Relaxed structures from a DFT study of K on Ga's site in GaP (F-43m)

They can include metastable forms and reference structures, such as a clean host or a free molecule. Learned potentials proposed many of the starting structures, and made any amorphous part.

A periodic cell (Ga26KP27, charge -2), relaxed in r2SCAN:
54
Lattice="-8.178 0 8.178 0 8.178 8.178 -8.178 8.178 0" pbc="T T T"
Ga -2.739 0.074 2.741
Ga -5.441 2.785 2.693
P -6.812 6.848 4.045
P -9.501 9.616 4.05
P -4.061 4.153 4.053
Ga -5.424 0.034 5.427
Ga -2.697 2.788 5.427
Ga -5.447 5.496 5.43
Ga -8.174 8.215 5.413
P -6.795 4.105 6.792
P -9.528 6.844 6.787
P -4.058 6.842 6.799
P -12.254 9.599 6.783
P -6.79 9.569 6.79
P -9.492 12.336 6.778
Ga -10.834 2.737 8.097
Ga -10.9 8.225 8.14
Ga -5.503 2.687 8.192
Ga -2.797 5.382 8.169
Ga -8.154 5.478 8.155
Ga -5.418 8.21 8.168
Ga -8.159 10.949 8.152
K -8.511 15.617 8.608
P -9.525 4.127 9.521
P -6.784 6.841 9.531
P -12.269 6.868 9.505
P -15.032 9.557 9.482
P -9.518 9.572 9.518
P -4.061 9.607 9.508
P -12.323 12.191 9.499
P -6.79 12.337 9.492
P -10.26 14.304 10.252
Ga -8.092 2.756 10.834
Ga -13.657 8.289 10.839
Ga -10.87 5.535 10.862
Ga -8.143 8.221 10.898
Ga -10.908 10.912 10.908
Ga -13.578 13.649 10.898
Ga -8.185 13.54 10.993
P -14.975 12.287 12.225
P -9.512 6.865 12.264
P -12.257 9.531 12.263
P -6.786 9.593 12.258
P -9.506 12.175 12.347
P -12.267 15.078 12.278
Ga -8.079 5.511 13.585
Ga -13.599 10.944 13.596
Ga -10.899 13.644 13.593
Ga -10.841 8.282 13.663
Ga -8.196 10.841 13.703
P -14.865 14.991 14.854
P -12.224 12.275 14.982
P -9.476 9.517 15.061
Ga -13.592 13.689 16.249

A periodic cell (Ga26KP27), relaxed in r2SCAN:
54
Lattice="-8.178 0 8.178 0 8.178 8.178 -8.178 8.178 0" pbc="T T T"
Ga -2.732 0.489 2.706
Ga -5.51 2.919 2.68
Ga -8.281 5.407 2.961
P -4.087 4.198 4.072
P -6.844 6.869 4.094
P -9.486 9.722 4.159
Ga -5.229 0.112 5.219
Ga -2.696 2.919 5.494
Ga -5.483 5.497 5.46
Ga -8.2 8.213 5.462
P -12.189 9.586 6.746
P -6.808 4.061 6.795
P -9.535 6.801 6.792
P -4.112 6.871 6.821
P -6.846 9.603 6.824
P -9.518 12.469 6.887
Ga -5.576 2.561 8.136
Ga -13.552 5.531 8.072
Ga -10.889 8.193 8.142
Ga -8.169 5.429 8.158
Ga -5.484 8.215 8.174
Ga -8.204 10.986 8.186
Ga -2.984 5.406 8.262
K -8.392 15.2 8.363
P -15.142 9.415 9.423
P -9.542 4.102 9.528
P -6.803 6.802 9.523
P -12.269 6.871 9.517
P -9.528 9.556 9.516
P -4.182 9.725 9.463
P -12.38 12.061 9.498
P -6.901 12.467 9.501
P -10.348 14.691 10.334
Ga -8.099 2.715 10.793
Ga -5.499 5.328 10.822
Ga -13.699 8.269 10.829
Ga -10.88 5.527 10.866
Ga -8.153 8.194 10.875
Ga -10.932 10.836 10.92
P -11.98 14.751 11.964
P -6.755 9.586 12.179
P -15.01 12.222 12.233
P -9.532 6.876 12.253
P -12.293 9.489 12.274
P -9.511 12.066 12.367
Ga -8.087 5.532 13.529
Ga -13.62 10.901 13.604
Ga -10.848 8.276 13.678
Ga -8.15 10.744 13.737
Ga -10.839 13.508 13.664
P -14.607 14.977 14.588
P -12.252 12.223 14.994
P -9.441 9.421 15.121
Ga -10.809 10.897 16.257

A periodic cell (Ga26KP27, charge -1, atomic moments summing to 0.6 μB), relaxed in r2SCAN with forces of up to 0.16 eV/Å left:
54
Lattice="-8.178 0 8.178 0 8.178 8.178 -8.178 8.178 0" pbc="T T T"
Ga -2.737 0.217 2.716
Ga -5.477 2.829 2.688
Ga -8.227 5.38 2.874
P -4.09 4.166 4.062
P -6.832 6.85 4.07
P -9.51 9.646 4.092
Ga -5.343 0.1 5.332
Ga -2.711 2.834 5.447
Ga -5.476 5.49 5.45
Ga -8.196 8.209 5.432
P -6.814 4.082 6.8
P -9.54 6.827 6.794
P -4.094 6.852 6.806
P -12.241 9.607 6.783
P -6.82 9.578 6.797
P -9.519 12.382 6.821
Ga -13.552 5.485 8.097
Ga -10.903 8.216 8.14
Ga -5.553 2.637 8.191
Ga -2.891 5.39 8.201
Ga -8.173 5.455 8.159
Ga -5.459 8.206 8.171
Ga -8.186 10.954 8.158
K -8.353 15.339 8.365
P -15.106 9.468 9.449
P -9.54 4.109 9.525
P -6.808 6.824 9.528
P -12.272 6.87 9.514
P -9.538 9.574 9.522
P -4.118 9.64 9.492
P -12.363 12.151 9.512
P -6.846 12.378 9.497
P -10.199 14.522 10.179
Ga -8.11 2.721 10.813
Ga -13.686 8.279 10.838
Ga -5.446 5.438 10.882
Ga -10.889 5.517 10.864
Ga -8.158 8.214 10.883
Ga -10.929 10.893 10.918
P -9.537 6.87 12.248
P -6.799 9.6 12.23
P -14.995 12.246 12.215
P -12.197 15.007 12.189
P -12.277 9.513 12.265
P -9.525 12.146 12.359
Ga -8.12 5.492 13.528
Ga -13.613 10.924 13.597
Ga -10.894 13.614 13.616
Ga -10.853 8.279 13.672
Ga -8.204 10.806 13.727
P -14.664 14.875 14.642
P -12.228 12.24 14.984
P -9.464 9.457 15.1
Ga -10.828 10.892 16.278

A periodic cell (Ga26KP27, charge -2), relaxed in r2SCAN with forces of up to 0.11 eV/Å left:
54
Lattice="-8.178 0 8.178 0 8.178 8.178 -8.178 8.178 0" pbc="T T T"
Ga -0.061 2.743 2.719
P -4.137 4.102 4.029
P -6.844 6.839 4.02
P -9.618 9.511 4.021
Ga -2.773 2.723 5.393
Ga -5.477 5.492 5.406
Ga -8.217 8.19 5.397
P -12.321 9.511 6.724
P -6.828 4.1 6.759
P -9.573 6.806 6.771
P -4.09 6.834 6.775
P -6.85 9.548 6.771
P -9.595 12.283 6.752
Ga -5.431 2.754 8.107
Ga -8.202 5.44 8.143
Ga -10.947 8.188 8.127
Ga -5.475 8.181 8.135
Ga -8.227 10.929 8.118
Ga -2.744 5.465 8.156
K -15.628 8.248 8.834
P -9.588 4.093 9.508
P -12.324 6.828 9.49
P -6.835 6.802 9.506
P -9.573 9.545 9.496
P -4.126 9.564 9.491
P -12.246 12.278 9.458
P -6.87 12.317 9.467
P -9.679 14.963 9.52
P -14.317 10.263 10.201
Ga -2.802 8.12 10.83
Ga -5.521 10.93 10.826
Ga -8.299 13.66 10.835
Ga -5.484 5.386 10.863
Ga -10.937 5.485 10.859
Ga -8.21 8.175 10.868
Ga -10.92 10.931 10.885
Ga -13.484 8.239 11.027
P -9.574 6.832 12.249
P -6.855 9.558 12.218
P -12.313 14.975 12.201
P -15.068 12.264 12.264
P -9.536 12.261 12.258
P -12.138 9.553 12.38
Ga -5.51 8.117 13.536
Ga -8.2 5.449 13.582
Ga -13.638 10.928 13.597
Ga -8.252 10.864 13.648
Ga -10.948 13.621 13.575
Ga -10.772 8.245 13.747
P -14.991 14.93 14.806
P -12.258 12.249 14.983
P -9.399 9.5 15.114
Ga -13.683 13.65 16.207
Ga -10.871 10.855 16.262

A periodic cell (Ga63KP64, charge -2), relaxed in r2SCAN:
128
Lattice="-10.904 0 10.904 0 10.904 10.904 -10.904 10.904 0" pbc="T T T"
Ga -2.792 0.014 2.793
P -4.088 4.09 4.089
P -6.817 6.82 4.086
P -9.54 9.552 4.069
P -12.251 12.287 4.071
Ga -8.19 8.185 5.443
Ga -10.913 10.902 5.437
Ga -13.625 13.626 5.448
Ga -10.902 16.348 5.449
Ga -5.453 5.455 5.452
Ga -5.454 10.903 5.458
P -6.814 4.092 6.814
P -9.54 6.811 6.817
P -4.086 6.819 6.817
P -12.271 9.537 6.812
P -6.82 9.532 6.82
P -14.997 12.271 6.816
P -9.546 12.263 6.812
P -12.272 14.994 6.82
Ga -8.183 5.452 8.183
Ga -10.907 8.173 8.176
Ga -5.445 8.184 8.188
Ga -13.636 10.902 8.173
Ga -8.179 10.906 8.179
Ga -16.354 13.63 8.182
Ga -10.904 13.631 8.18
Ga -13.621 16.37 8.19
P -9.536 4.084 9.538
P -12.268 6.81 9.543
P -6.816 6.81 9.54
P -14.997 9.539 9.541
P -9.541 9.536 9.543
P -4.071 9.549 9.539
P -17.721 12.275 9.535
P -12.27 12.263 9.541
P -6.811 12.262 9.549
P -14.996 14.995 9.538
P -9.544 14.998 9.544
P -12.246 17.746 9.531
Ga -10.903 5.438 10.905
Ga -13.634 8.175 10.902
Ga -8.174 8.173 10.909
Ga -16.369 10.908 10.9
Ga -10.905 10.901 10.906
Ga -5.436 10.9 10.914
Ga -19.1 13.613 10.929
Ga -13.634 13.634 10.904
Ga -8.18 13.631 10.905
Ga -16.409 16.3 10.91
Ga -5.447 16.346 10.904
Ga -10.909 16.371 10.909
Ga -13.716 18.994 10.912
K -11.288 21.215 11.347
P -9.532 17.747 12.247
P -12.267 4.083 12.269
P -14.997 6.817 12.272
P -9.541 6.81 12.269
P -17.736 9.549 12.259
P -12.269 9.537 12.27
P -6.81 9.537 12.273
P -20.413 12.32 12.277
P -14.996 12.267 12.267
P -9.54 12.263 12.271
P -4.072 12.285 12.256
P -17.74 14.968 12.271
P -12.269 14.993 12.27
P -6.82 14.993 12.274
P -15.078 17.625 12.253
P -12.982 19.739 12.983
Ga -13.623 5.45 13.624
Ga -16.37 8.194 13.617
Ga -10.901 8.175 13.634
Ga -13.633 10.907 13.634
Ga -8.172 10.9 13.637
Ga -19.096 10.976 13.602
Ga -21.744 13.635 13.604
Ga -16.367 13.624 13.639
Ga -10.904 13.633 13.634
Ga -5.448 13.625 13.626
Ga -19.081 16.348 13.635
Ga -13.641 16.354 13.643
Ga -8.19 16.371 13.621
Ga -16.343 19.073 13.641
Ga -10.915 18.987 13.724
P -12.27 6.816 14.997
P -14.995 9.537 14.994
P -9.54 9.539 14.999
P -17.708 12.255 15.012
P -12.266 12.267 14.997
P -6.815 12.271 14.999
P -20.448 15.005 15.007
P -14.997 14.979 15.002
P -9.537 14.994 14.997
P -17.719 17.713 14.995
P -12.253 17.62 15.087
P -15.062 20.471 15.065
Ga -13.64 19.072 16.348
Ga -13.619 8.193 16.368
Ga -10.9 10.907 16.37
Ga -19.081 13.629 16.351
Ga -13.636 13.622 16.371
Ga -8.182 13.629 16.355
Ga -16.359 16.35 16.361
Ga -10.909 16.293 16.416
Ga -19.078 19.074 16.361
Ga -16.395 21.804 16.397
P -12.261 9.548 17.735
P -15.007 12.253 17.714
P -9.534 12.273 17.723
P -17.72 14.982 17.724
P -20.445 17.689 17.691
P -14.993 17.712 17.724
P -17.72 20.44 17.722
P -12.268 14.96 17.751
Ga -13.599 10.973 19.102
Ga -16.349 13.627 19.084
Ga -10.929 13.6 19.114
Ga -13.634 16.344 19.085
Ga -19.077 16.358 19.078
Ga -21.734 19.097 19.062
Ga -16.36 19.074 19.081
Ga -19.068 21.793 19.069
P -20.34 20.398 20.334
P -12.264 12.294 20.434
P -17.69 17.688 20.447
P -15.003 14.999 20.453
Ga -13.598 13.626 21.746
Ga -19.065 19.098 21.731

A periodic cell (Ga63KP64), relaxed in r2SCAN with forces of up to 0.14 eV/Å left:
128
Lattice="-10.904 0 10.904 0 10.904 10.904 -10.904 10.904 0" pbc="T T T"
Ga -2.705 0.471 2.698
Ga -5.5 2.849 2.717
Ga -8.23 5.551 2.717
Ga -11.005 8.108 2.98
P -4.096 4.151 4.091
P -6.828 6.864 4.088
P -9.561 9.579 4.101
P -12.205 12.426 4.163
Ga -5.336 0.038 5.335
Ga -8.14 2.725 5.425
Ga -8.18 13.627 5.449
Ga -2.722 2.848 5.495
Ga -10.857 5.324 5.535
Ga -5.464 5.502 5.458
Ga -8.2 8.197 5.467
Ga -10.921 10.918 5.47
Ga -5.458 10.903 5.457
P -6.801 4.097 6.799
P -9.542 6.798 6.822
P -4.093 6.863 6.824
P -12.272 9.527 6.813
P -6.833 9.557 6.831
P -14.937 12.269 6.769
P -9.564 12.293 6.83
P -12.258 15.081 6.866
Ga -8.018 0.056 8.016
Ga -5.426 2.726 8.138
Ga -8.184 5.432 8.182
Ga -2.722 5.551 8.226
Ga -16.348 8.181 8.172
Ga -10.902 8.168 8.183
Ga -5.47 8.197 8.197
Ga -13.623 10.901 8.176
Ga -8.191 10.929 8.188
Ga -5.451 13.627 8.177
Ga -10.92 13.663 8.2
P -9.54 4.066 9.538
P -12.268 6.808 9.537
P -6.824 6.798 9.54
P -14.99 9.545 9.532
P -9.54 9.542 9.539
P -17.686 12.288 9.507
P -12.267 12.267 9.543
P -14.969 14.984 9.509
P -4.104 9.579 9.557
P -6.834 12.295 9.561
P -9.564 15.042 9.559
P -12.274 17.858 9.624
Ga -19.043 8.227 10.827
Ga -5.539 5.322 10.855
Ga -10.896 5.442 10.895
Ga -16.338 5.463 10.889
Ga -13.63 8.18 10.896
Ga -8.185 8.168 10.901
Ga -16.363 10.91 10.887
Ga -10.907 10.899 10.905
Ga -5.473 10.919 10.915
Ga -19.153 13.546 10.919
Ga -13.633 13.625 10.905
Ga -8.205 13.665 10.914
Ga -10.934 16.411 10.928
Ga -2.985 8.108 11.003
K -11.191 20.774 11.185
P -20.539 12.21 12.206
P -4.169 12.427 12.201
P -12.265 4.1 12.262
P -14.997 6.833 12.264
P -9.539 6.808 12.266
P -12.268 9.538 12.267
P -6.814 9.528 12.27
P -17.736 9.573 12.262
P -14.999 12.263 12.263
P -9.543 12.267 12.265
P -17.769 14.916 12.253
P -12.268 14.992 12.266
P -6.87 15.082 12.253
P -15.121 17.525 12.267
P -9.628 17.856 12.27
P -13.117 20.101 13.115
Ga -13.616 5.479 13.614
Ga -5.519 8.062 13.582
Ga -16.366 8.214 13.612
Ga -10.898 8.18 13.628
Ga -13.629 10.909 13.628
Ga -8.177 10.901 13.621
Ga -19.134 10.991 13.577
Ga -16.389 13.594 13.634
Ga -10.906 13.625 13.632
Ga -21.711 13.662 13.567
Ga -19.083 16.328 13.611
Ga -13.659 16.276 13.659
P -14.757 20.211 14.755
P -6.77 12.269 14.935
P -12.266 6.832 14.995
P -9.534 9.545 14.989
P -14.994 9.552 14.992
P -17.736 12.239 15.009
P -12.264 12.264 14.997
P -15.017 14.933 15.014
P -20.434 15.005 15
P -9.51 14.984 14.967
P -17.744 17.68 15.005
P -12.268 17.526 15.119
Ga -10.892 5.462 16.337
Ga -8.173 8.181 16.346
Ga -13.615 8.213 16.362
Ga -10.89 10.909 16.36
Ga -13.636 13.595 16.386
Ga -16.364 16.325 16.361
Ga -13.584 18.965 16.422
P -17.567 20.436 17.566
P -12.265 9.572 17.732
P -15.01 12.239 17.735
P -9.51 12.288 17.684
P -17.733 14.983 17.73
P -20.444 17.703 17.694
P -15.009 17.68 17.742
P -12.255 14.918 17.765
Ga -10.829 8.228 19.038
Ga -13.579 10.99 19.131
Ga -10.922 13.548 19.149
Ga -13.613 16.328 19.081
Ga -19.083 16.367 19.08
P -20.156 20.408 20.153
P -15.002 15.005 20.432
P -17.697 17.703 20.442
P -12.208 12.212 20.534
Ga -13.57 13.662 21.707

A periodic cell (Ga63KP64, charge -1, atomic moments summing to 0.6 μB), relaxed in r2SCAN:
128
Lattice="-10.904 0 10.904 0 10.904 10.904 -10.904 10.904 0" pbc="T T T"
Ga -5.457 2.732 2.725
Ga -8.186 5.469 2.72
Ga -2.791 0.094 2.792
Ga -10.921 8.082 2.858
P -4.087 4.091 4.088
P -6.815 6.819 4.087
P -9.54 9.547 4.082
P -12.246 12.298 4.095
Ga -10.911 10.898 5.448
Ga -10.906 16.315 5.418
Ga -5.451 5.451 5.453
Ga -8.187 8.176 5.451
Ga -5.453 10.892 5.455
Ga -13.628 13.636 5.458
P -6.812 4.089 6.814
P -9.54 6.804 6.821
P -4.085 6.818 6.817
P -12.269 9.536 6.818
P -6.82 9.53 6.822
P -14.993 12.267 6.813
P -9.543 12.262 6.815
P -12.268 14.994 6.827
Ga -8.1 0.069 8.102
Ga -8.185 5.441 8.188
Ga -2.716 5.471 8.188
Ga -10.906 8.168 8.18
Ga -5.45 8.176 8.187
Ga -13.636 10.9 8.177
Ga -8.18 10.901 8.181
Ga -16.346 13.636 8.179
Ga -10.903 13.625 8.181
Ga -5.441 13.619 8.176
Ga -8.171 16.345 8.173
P -9.539 4.073 9.543
P -12.266 6.806 9.542
P -6.819 6.804 9.543
P -14.994 9.534 9.541
P -9.542 9.534 9.543
P -4.082 9.547 9.541
P -17.707 12.291 9.548
P -12.269 12.259 9.542
P -6.814 12.262 9.544
P -14.982 14.994 9.539
P -9.544 14.994 9.546
P -12.252 17.756 9.554
Ga -10.901 5.435 10.903
Ga -18.998 8.14 10.869
Ga -2.853 8.088 10.922
Ga -13.63 8.169 10.901
Ga -8.179 8.169 10.907
Ga -16.361 10.902 10.899
Ga -10.905 10.897 10.906
Ga -5.447 10.898 10.911
Ga -19.128 13.592 10.945
Ga -13.631 13.625 10.906
Ga -8.18 13.625 10.904
Ga -16.41 16.291 10.903
Ga -5.416 16.314 10.907
Ga -10.908 16.362 10.908
K -11.034 20.938 11.055
P -20.475 12.246 12.235
P -4.094 12.297 12.248
P -12.262 4.075 12.265
P -14.989 6.808 12.269
P -9.54 6.806 12.268
P -17.723 9.549 12.27
P -12.267 9.532 12.268
P -6.816 9.535 12.27
P -14.994 12.261 12.268
P -9.54 12.26 12.27
P -17.746 14.957 12.271
P -12.268 14.991 12.27
P -6.826 14.994 12.27
P -15.078 17.618 12.274
P -9.552 17.752 12.255
P -12.835 19.952 12.839
Ga -13.619 5.442 13.619
Ga -16.357 8.182 13.621
Ga -10.901 8.17 13.63
Ga -13.628 10.901 13.629
Ga -8.175 10.899 13.637
Ga -19.111 10.975 13.595
Ga -21.747 13.61 13.583
Ga -16.371 13.613 13.638
Ga -10.905 13.625 13.633
Ga -19.082 16.345 13.632
Ga -13.647 16.326 13.65
Ga -16.365 19.068 13.636
P -12.267 6.807 14.99
P -14.988 9.533 14.991
P -9.54 9.533 14.996
P -17.712 12.243 15.006
P -12.267 12.261 14.997
P -6.812 12.266 14.994
P -20.443 14.977 14.985
P -15.003 14.964 15.007
P -9.537 14.992 14.986
P -17.721 17.707 15
P -15.019 20.44 15.022
P -12.272 17.614 15.084
Ga -19.078 13.62 16.347
Ga -8.178 13.634 16.349
Ga -13.619 8.182 16.358
Ga -10.898 10.9 16.362
Ga -13.635 13.612 16.376
Ga -16.359 16.344 16.362
Ga -10.901 16.288 16.415
Ga -19.083 19.071 16.358
Ga -13.634 19.067 16.367
Ga -16.354 21.803 16.356
P -12.269 9.549 17.725
P -15.003 12.242 17.716
P -9.545 12.289 17.709
P -17.719 14.974 17.722
P -20.447 17.65 17.666
P -14.996 17.706 17.725
P -17.685 20.44 17.688
P -12.265 14.952 17.753
Ga -10.866 8.142 18.999
Ga -13.592 10.975 19.115
Ga -10.94 13.585 19.136
Ga -13.63 16.342 19.084
Ga -16.356 19.071 19.085
P -20.088 20.194 20.09
P -14.981 14.974 20.446
P -17.665 17.65 20.449
P -12.23 12.238 20.483
Ga -13.58 13.607 21.749

A periodic cell (Ga26KP27, charge -2), relaxed in r2SCAN:
54
Lattice="-8.178 0 8.178 0 8.178 8.178 -8.178 8.178 0" pbc="T T T"
Ga -0.056 2.758 2.73
P -4.138 4.105 4.032
P -6.847 6.834 4.021
P -9.616 9.516 4.023
Ga -2.773 2.727 5.396
Ga -5.48 5.491 5.411
Ga -8.217 8.191 5.397
P -12.323 9.517 6.73
P -6.832 4.1 6.763
P -9.575 6.812 6.774
P -4.094 6.838 6.777
P -6.852 9.551 6.772
P -9.593 12.286 6.753
Ga -5.436 2.756 8.112
Ga -8.204 5.446 8.145
Ga -10.951 8.192 8.132
Ga -5.479 8.184 8.137
Ga -8.227 10.933 8.121
Ga -2.75 5.464 8.152
K -15.674 8.283 8.849
P -9.586 4.099 9.513
P -12.323 6.831 9.499
P -6.837 6.808 9.51
P -9.575 9.549 9.498
P -4.125 9.565 9.491
P -12.25 12.281 9.459
P -6.872 12.317 9.476
P -9.693 14.954 9.527
P -14.314 10.267 10.211
Ga -2.803 8.123 10.834
Ga -5.518 10.93 10.83
Ga -8.304 13.661 10.837
Ga -5.479 5.397 10.864
Ga -10.934 5.489 10.868
Ga -8.21 8.183 10.872
Ga -10.925 10.932 10.886
Ga -13.494 8.235 11.027
P -6.857 9.565 12.224
P -12.315 14.981 12.21
P -9.571 6.838 12.254
P -15.064 12.281 12.272
P -9.539 12.261 12.26
P -12.145 9.553 12.38
Ga -5.513 8.123 13.544
Ga -8.195 5.464 13.597
Ga -13.64 10.932 13.598
Ga -10.947 13.623 13.579
Ga -10.778 8.249 13.747
Ga -8.259 10.867 13.652
P -14.994 14.951 14.832
P -12.264 12.258 14.986
P -9.414 9.509 15.114
Ga -13.687 13.658 16.221
Ga -10.875 10.865 16.266

A periodic cell (Ga26KP27, charge -2), relaxed in r2SCAN with forces of up to 0.12 eV/Å left:
54
Lattice="-8.178 0 8.178 0 8.178 8.178 -8.178 8.178 0" pbc="T T T"
Ga -5.41 2.735 2.748
Ga -8.075 5.432 2.747
Ga -10.9 8.181 2.828
P -4.033 4.102 4.105
P -6.756 6.839 4.083
P -9.486 9.566 4.111
Ga -10.815 5.399 5.428
Ga -8.08 2.697 5.484
Ga -5.425 5.458 5.463
Ga -13.621 8.1 5.538
Ga -8.129 8.179 5.461
Ga -10.862 10.904 5.49
P -6.744 4.074 6.848
P -9.49 6.807 6.825
P -4.036 6.807 6.83
P -12.246 9.533 6.84
P -6.75 9.553 6.822
P -9.477 12.281 6.819
K -0.961 8.139 8.093
Ga -10.924 2.817 8.202
Ga -8.125 5.446 8.192
Ga -10.864 8.182 8.191
Ga -5.4 8.183 8.202
Ga -8.115 10.924 8.198
Ga -10.924 13.533 8.203
Ga -13.658 10.814 8.262
P -12.265 6.836 9.531
P -15.097 9.49 9.464
P -12.279 12.175 9.534
P -6.73 12.294 9.53
P -9.499 4.104 9.574
P -6.754 6.804 9.57
P -9.478 9.541 9.555
P -4.029 9.548 9.573
P -9.973 14.496 10.056
Ga -13.689 8.257 10.809
Ga -10.872 5.496 10.894
Ga -8.118 8.189 10.934
Ga -16.251 10.888 10.888
Ga -10.833 10.924 10.944
Ga -13.546 13.615 10.931
P -12.306 9.535 12.183
P -9.498 6.816 12.285
P -6.722 9.514 12.305
P -9.368 12.229 12.281
P -14.962 12.278 12.269
P -12.247 15.004 12.352
Ga -10.958 8.195 13.535
Ga -13.562 10.932 13.618
Ga -16.243 13.673 13.666
P -10.074 10.11 14.446
P -12.269 12.337 15.015
P -15.033 15.067 15.046
Ga -13.651 13.713 16.28

A periodic cell (Ga26KP27), relaxed in r2SCAN with forces of up to 0.22 eV/Å left:
54
Lattice="-8.178 0 8.178 0 8.178 8.178 -8.178 8.178 0" pbc="T T T"
Ga -5.262 2.655 2.7
Ga -7.706 5.433 2.739
Ga -10.934 8.072 2.95
P -3.992 4.076 4.091
P -9.479 9.509 4.103
P -6.649 6.857 4.177
Ga -7.957 2.779 5.39
Ga -5.273 5.473 5.503
Ga -8.15 8.153 5.487
Ga -10.86 10.866 5.472
P -6.741 4.159 6.792
P -9.556 6.8 6.807
P -12.292 9.531 6.804
P -6.767 9.513 6.839
P -9.489 12.238 6.835
P -3.905 6.836 6.888
Ga -10.87 2.855 8.093
Ga -5.589 2.597 8.172
Ga -8.165 5.467 8.161
Ga -10.921 8.178 8.167
Ga -5.37 8.167 8.19
Ga -8.15 10.872 8.2
K -1.107 8.031 8.285
Ga -10.947 13.399 8.264
P -15.147 9.441 9.435
P -9.5 4.095 9.536
P -12.281 6.822 9.527
P -6.797 6.832 9.519
P -9.555 9.537 9.54
P -3.884 9.451 9.51
P -12.446 12.154 9.501
P -6.636 12.17 9.494
P -9.836 14.191 10.32
Ga -13.691 8.263 10.784
Ga -16.285 10.853 10.849
Ga -11.017 10.862 10.84
Ga -5.518 5.417 10.908
Ga -10.871 5.479 10.87
Ga -8.17 8.189 10.889
P -9.807 12.581 11.931
P -12.346 9.523 12.207
P -6.735 9.545 12.196
P -9.503 6.809 12.257
P -15.039 12.241 12.269
P -12.442 15.007 12.348
Ga -10.885 8.245 13.494
Ga -13.638 10.911 13.616
Ga -16.289 13.661 13.667
Ga -11.015 13.682 13.653
Ga -13.76 16.334 13.743
P -9.798 10.082 14.43
P -12.339 12.313 15.003
P -15.133 15.063 15.082
Ga -13.676 13.728 16.274

A periodic cell (Ga63KP64), relaxed in r2SCAN:
128
Lattice="-10.904 0 10.904 0 10.904 10.904 -10.904 10.904 0" pbc="T T T"
Ga -5.369 2.69 2.714
Ga -8.066 5.431 2.705
Ga -10.456 8.204 2.705
Ga -13.721 10.823 2.964
P -4.055 4.093 4.081
P -6.76 6.827 4.082
P -12.238 12.26 4.084
P -9.397 9.62 4.152
Ga -8.177 2.758 5.427
Ga -10.816 5.518 5.392
Ga -5.579 0.06 5.527
Ga -5.418 5.459 5.452
Ga -0.01 5.454 5.452
Ga -13.753 8.246 5.508
Ga -8.066 8.206 5.479
Ga -10.9 10.91 5.462
Ga -13.622 13.624 5.452
P -6.809 4.112 6.794
P -4.054 6.83 6.815
P -9.524 6.881 6.777
P -12.281 9.549 6.807
P -15.01 12.277 6.811
P -9.525 12.262 6.822
P -12.266 14.988 6.823
P -6.737 9.567 6.855
Ga -10.863 2.86 8.048
Ga -5.469 2.728 8.177
Ga -13.632 5.469 8.174
Ga -8.173 5.478 8.152
Ga -10.917 8.191 8.174
Ga -5.37 8.198 8.217
Ga -13.643 10.916 8.177
Ga -8.154 10.908 8.188
Ga -10.895 13.63 8.18
Ga -13.623 16.359 8.186
P -9.522 4.122 9.511
P -12.265 6.821 9.534
P -6.826 6.853 9.508
P -14.997 9.55 9.533
P -9.544 9.55 9.529
P -17.741 12.278 9.529
P -12.268 12.272 9.536
P -15.01 14.997 9.531
P -9.528 14.988 9.548
P -3.974 9.55 9.614
P -6.777 12.258 9.554
P -12.241 17.726 9.55
Ga -13.596 2.772 10.828
Ga -5.576 5.38 10.847
Ga -8.246 2.673 10.917
Ga -10.9 5.449 10.891
Ga -16.351 5.482 10.878
Ga -13.633 8.186 10.894
Ga -8.195 8.181 10.899
Ga -16.368 10.922 10.886
Ga -10.907 10.91 10.9
Ga -5.413 10.889 10.926
Ga -13.643 13.631 10.892
Ga -8.155 13.625 10.903
Ga -10.9 16.352 10.902
Ga -13.724 18.851 10.986
K -0.931 10.578 11.219
P -17.715 9.559 12.25
P -20.499 12.222 12.208
P -17.782 14.959 12.247
P -6.737 14.955 12.249
P -9.394 17.663 12.189
P -12.25 4.086 12.261
P -14.984 6.821 12.258
P -9.547 6.815 12.264
P -12.271 9.55 12.258
P -6.833 9.552 12.257
P -3.97 12.195 12.265
P -14.998 12.276 12.259
P -9.543 12.281 12.258
P -12.282 15.001 12.258
P -15.194 17.604 12.257
P -12.633 19.593 13.117
Ga -8.206 5.429 13.628
Ga -13.605 5.459 13.611
Ga -16.336 8.21 13.601
Ga -10.903 8.189 13.623
Ga -5.545 8.161 13.646
Ga -13.632 10.916 13.623
Ga -8.194 10.91 13.628
Ga -19.061 11.019 13.552
Ga -21.735 13.606 13.578
Ga -16.382 13.636 13.607
Ga -10.918 13.636 13.618
Ga -13.754 16.297 13.562
P -12.553 18.002 14.705
P -9.528 15.037 14.928
P -12.26 6.824 14.985
P -9.546 9.547 14.995
P -14.982 9.551 14.989
P -17.712 12.285 14.991
P -12.265 12.276 14.989
P -6.829 12.303 14.958
P -20.472 14.993 15.005
P -15.027 14.978 14.997
P -17.77 17.7 15.01
P -15.194 20.456 15.106
Ga -16.349 10.934 16.324
Ga -19.087 13.637 16.344
Ga -13.633 13.635 16.341
Ga -13.6 8.202 16.354
Ga -8.205 8.179 16.378
Ga -10.901 10.919 16.362
Ga -16.383 16.352 16.36
P -12.278 15.134 17.578
P -12.249 9.552 17.729
P -15.012 12.277 17.69
P -9.522 12.3 17.689
P -17.734 14.985 17.726
P -20.47 17.706 17.719
P -15.025 17.713 17.731
P -17.78 20.462 17.753
Ga -13.594 10.987 19.045
Ga -8.247 10.89 19.136
Ga -16.347 13.638 19.076
Ga -19.087 16.366 19.076
Ga -21.733 19.134 19.108
Ga -16.377 19.104 19.075
P -12.321 12.534 20.187
P -15.012 15.024 20.437
P -17.705 17.718 20.422
P -20.49 20.495 20.496
Ga -19.051 19.153 21.694
